Simulation summary

crystal; symmetry; case; method; remark; calculated smallest direct gap [eV]; measured
BiSbTe3; P3m1; at 0.5 GPa; HSE06@PBE; -; 0.466; -
rhombohedral NaLiNb2O6; R3, rhombohedral; pressurized to 12 GPa; MS2; -; 3.640; -
GaAlPAs; Pmm2; -2.4% uniaxial strain along [010], other dimensions held; PBE0@PBE; -; 2.557; -
cubic SrCaHfTiO6; F-43m, cubic; cell parameters taken from SrCaHfZrO6; r2SCAN meta-GGA; -; 2.732; -
PbFCl-type SrFCl; -; -; PBE0@PBE; -; 8.123; -
Zn3Se2Te; P3m1; -; DFT (PBEsol); -; 0.465; -
trigonal Pt5S7Se3; P3m1, trigonal; ordering with P3m1 symmetry, 10% of pairs unlike; r2SCAN+rVV10; doubtful: the gap is so narrow that the bands may be crossed or inverted; 0.790; -
berthierite (FeSb2S4); Pnma, orthorhombic; under biaxial strain of +2.4% in the (001) plane, other dimensions fixed; PBE0; -; 2.642; -
monoclinic InScSi2O7; C2, monoclinic; -; DFT (PBE); -; 3.634; -
HfGeSi2O8; C2; -; HSE06@PBE; -; 6.480; -
cubic K2AgInF6; Fm-3m, cubic; -; DFT (PBEsol); -; 1.358; -
cubic barium zirconium oxide; -; pressurized to 12 GPa; DFT (PBEsol); -; 3.363; BaZrO3 (cubic perovskite, Pm-3m) at ambient pressure: smallest direct gap 4.86 eV (UV-visible transmittance)
Cd3AlGaSnO8; Cm; -2% biaxial strain in the (010) plane; HSE06@PBE; -; 2.252; -
Pb3SnO4; Pm; +2% biaxial strain in the (001) plane, other dimensions held; r2SCAN+rVV10; -; 1.949; -
cubic barium metatitanate (BaTiO3); Pm-3m, cubic; cell parameters taken from SrTiO3; HSE06 hybrid DFT; -; 3.221; unstrained BaTiO3 (Pm-3m): band gap 3.41 eV (thermal gap from high-temperature equilibrium conductivity (above 600 C), conductivity minimum vs PO2)
GeO2; I41/amd; -; PBE0; -; 5.684; GeO2 (rutile, P42/mnm): band gap 4.68 eV (10 K, optical absorption)